C4H4CdN10 (Pbcn): calculated and measured properties

Volume
- calculated, r²SCAN+rVV10: 10.34 Å³/atom
- lab: 10.70 Å³/atom (296 K, diffraction)